With r²SCAN, we obtain for La6TiNbBi10 [P-31m] a lattice constant a of 9.837 Å, a lattice constant c of 6.453 Å, a density of 9.408 g/cm³ and a mean distance to the nearest neighbour of 3.132 Å.
Calculations on SiO2 [P212121] with GGA-PBEsol yield a lattice constant a of 7.036 Å, a lattice constant b of 7.134 Å, a lattice constant c of 7.135 Å, a density of 2.229 g/cm³, a mean distance to the nearest neighbour of 1.620 Å and a shortest distance from O to its first shell of neighbours of 1.620 Å. Measurements on it find a = 7.09, b = 7.22, c = 7.3 Å (diffraction, on the paper's own axes) and a density of 2.239 g/cm³ (β-tridymite, 428 K).
Calculations on TiB [Pnma, no. 62] ([100] axis strained uniaxially by +4.5%) with r²SCAN yield a lattice constant a of 6.379 Å, a lattice constant b of 3.031 Å, a lattice constant c of 4.513 Å, a density of 4.468 g/cm³, a mean distance to the nearest neighbour of 2.089 Å and a shortest distance from B to its first shell of neighbours of 1.808 Å. In experiments on TiB (Pnma), a = 6.12, b = 3.06, c = 4.56 Å (diffraction, on the paper's own axes). In experiments on unstrained TiB (Pnma), the density is 4.57 g/cm³.
Calculations on K2TlPO4 [Imm2, no. 44] with HSE yield a lattice constant a of 5.716 Å, a lattice constant b of 8.182 Å, a lattice constant c of 6.063 Å, a density of 4.422 g/cm³, a mean distance to the nearest neighbour of 1.929 Å and a shortest distance from O to its first shell of neighbours of 1.535 Å.
With HSE, we obtain for K2Ge2Se5 [P2_1/c, no. 14] a lattice constant a of 10.20 Å, a lattice constant b of 9.973 Å, a lattice constant c of 23.89 Å, a density of 3.386 g/cm³, a mean distance to the nearest neighbour of 2.547 Å and a β of the conventional cell of 93.83 °. In the lab, it shows a = 9.98, b = 9.705, c = 23.184 Å (single crystal, 100 K, single-crystal X-ray diffraction, on the paper's own axes). In the lab, K2Ge2Se5 (monoclinic, first modification) shows a density of 3.59 g/cm³ (directly measured density).
Calculations on Ge2Si3C2 [R3m, no. 160] (at p = 1.5 GPa) with r²SCAN yield a lattice constant a of 3.426 Å, a lattice constant c of 61.13 Å, a density of 4.066 g/cm³, a mean distance to the nearest neighbour of 2.041 Å, a shortest distance from Ge to its first shell of neighbours of 1.974 Å and a longest distance from Ge to its first shell of neighbours of 2.363 Å.
Calculations on GeSi7C2 [R3m, no. 160] (biaxial ε∥ = -1%, (11-20) plane) with r²SCAN yield a lattice constant a of 3.551 Å, a lattice constant c of 44.04 Å, a density of 3.014 g/cm³, a mean distance to the nearest neighbour of 2.107 Å, a shortest distance from Ge to its first shell of neighbours of 1.983 Å and a longest distance from Ge to its first shell of neighbours of 2.152 Å.
Calculations on C14H16Ag2N6O8 [P-1] (at 2 GPa) with r²SCAN+D3(BJ) yield a lattice constant a of 7.426 Å, a lattice constant b of 7.847 Å, a lattice constant c of 8.566 Å, a density of 2.482 g/cm³, a mean distance to the nearest neighbour of 1.193 Å and a shortest distance from N to its first shell of neighbours of 1.246 Å. As measured, C14H16Ag2N6O8 (P-1) has a = 8.076, b = 8.084, c = 8.808 Å (153 K, on the paper's own axes).
With GGA-PBEsol, we obtain for Pd2B [I4/mcm, no. 140] a lattice constant a of 5.361 Å, a lattice constant c of 4.824 Å, a density of 10.72 g/cm³ and a mean distance to the nearest neighbour of 2.316 Å. In experiments on Pd2B (orthorhombic, Pnnm), the density is 9.93 g/cm³ (theoretical density).
Calculations on Cs2AgCl [Cmcm] with GGA-PBEsol yield a lattice constant a of 4.987 Å, a lattice constant b of 27.84 Å, a lattice constant c of 4.878 Å, a density of 4.013 g/cm³ and a mean distance to the nearest neighbour of 3.246 Å.
With r²SCAN, we obtain for Ti3InO [Cmcm, no. 63] (at p = 6 GPa) a lattice constant a of 3.024 Å, a lattice constant b of 10.93 Å, a lattice constant c of 8.686 Å, a density of 6.347 g/cm³, a mean distance to the nearest neighbour of 2.208 Å and a shortest distance from O to its first shell of neighbours of 2.037 Å.
With r²SCAN, we obtain for Mg2NiGaO6 [R3, no. 146] (biaxial ε∥ = -0.5%, (0001) plane) a lattice constant a of 4.994 Å, a lattice constant c of 13.19 Å, a density of 4.775 g/cm³, a mean distance to the nearest neighbour of 1.903 Å, a shortest distance from O to its first shell of neighbours of 1.858 Å and a longest distance from O to its first shell of neighbours of 2.109 Å.